DFT results

cubic vanadium monoxide by vdW-DF-cx => site-resolved spin magnetic moment of V 1.69 Bohr magnetons
chalcopyrite copper aluminum disulfide by PBE0 => mean atomic volume 18.6 Å³/atom; vs expt.: volume 18.38 Å³/atom (diffraction)
yellow-phase cesium tin iodide by DFT-LDA => lattice parameter a 10.127 Å, b-axis length 4.607 Å, unit-cell edge length c 17.179 Å; vs expt.: a = 10.35, b = 4.763, c = 17.684 Å (300 K, diffraction, on the paper's own axes)
tetragonal thulium nickel borocarbide (TmNi2B2C) (space group I4/mmm) by GGA-PBE (remark: 4f moments left out) => net magnetization 0.00 μB/atom